Computed values

* ZrGeO4 [P4/nbm]: PBE+U+D3(BJ)-ATM (remark: without LO-TO splitting) highest optical phonon frequency at Γ 768 cm^-1 [expt.: ZrGeO4 (I41/a): highest zone-centre phonon 802 cm⁻¹ (powder, Raman spectroscopy)]